DFT results

| crystal | symmetry | case | functional | remark | result | measured |
|---|---|---|---|---|---|---|
| ErOCl | R-3m | temperature: 300 | r2SCAN+rVV10 | - | vdW-corrected r2SCAN phonon thermal conductivity κ_ph in the direction of best heat conduction at 300 K 19.6 W m⁻¹ K⁻¹; isotropic average of the lattice thermal conductivity tensor at 300 K without isotopic disorder (phonon Boltzmann equation, r2SCAN meta-GGA) 13.77 W m⁻¹ K⁻¹; r2SCAN BTE 4ph share of heat-carrying phonon scattering at T = 300 K 4 %; MFP below which phonons contribute 50% of κ_lat at 300 K (r²SCAN, BTE) 44.5 nm | - |
| NbNiB2 | Pnma | - | r2SCAN | - | density 7.52 g cm⁻³; ΔE vs. competing phases -45 meV atom⁻¹; DOS at E_F 0.23 per eV per atom | - |
| SrZn2Ge2 | I4/mmm | - | r2SCAN, for the best-conducting or the mean polarisation | - | energy ħω_pl of the lowest plasma resonance (highest-conductivity or mean polarisation) 13.90 eV | - |
| PbInTe2 | R-3m | - | linear response in PBEsol | - | electron-phonon coupling constant 0.81 | - |
| BaTlSn4 | P6/mmm | - | r2SCAN | - | energy width of the hyperbolic regime 0.00 eV; chroma in the L*a*b* color space 1; CIELAB L* 85; a* 0.00; b* component in CIE L*a*b* color space -1; minimum plasma energy over polarizations 3.85 eV | - |
| BePH | P4/nmm | - | r2SCAN | without LO-TO splitting | highest Γ-point phonon frequency 2462 cm-1 | - |
| Ba2Mn2Sb2O | P6_3/mmc | - | r2SCAN+rVV10 | - | atomic volume 27.1 Å3/atom | volume = 27.50 Å³/atom (diffraction) |
| NaScS2 | R-3m | - | r2SCAN, of the electrons alone, at long wavelengths | - | refractive index anisotropy (Δn) 0.402; index of refraction (n) 2.346 | - |
| rhombohedral Bi2Se3 | R-3m | - | r2SCAN with spin-orbit coupling | - | E_inv (r2SCAN, negative for inverted bands) -0.01 eV | - |
| K2BeB2O5 | C2 | - | r2SCAN | - | formation energy per atom -2.52 eV per atom | - |
| Rb2LiFeF6 | Fm-3m | - | r2SCAN+U | - | atomic volume 13.8 Å3/atom | Rb2LiFeF6 (R-3m): volume = 14.37 Å³/atom (diffraction) |
| YScAu2Sn2 | P-4m2 | - | HSE06 | - | calculated band gap E_g 0.25 eV | - |
| CsSnF3 | R3m | - | HSE06 | - | calculated lowest direct bandgap 4.26 eV | - |
| Sn2SeS | Pmn2_1 | - | r2SCAN with independent particles and vdW-DF3-opt2's gap | - | electronic contribution to the relative permittivity at the independent-particle level 16.98; difference in optical absorption threshold between polarizations 0.36 eV | - |
| La3AlO | Pm-3m | - | r2SCAN | - | magnetic moment 0.00 μB/atom | - |
| hexagonal MgB2 | - | - | r2SCAN | - | atomic volume 9.6 Å3/atom | volume = 9.68 Å³/atom (diffraction) |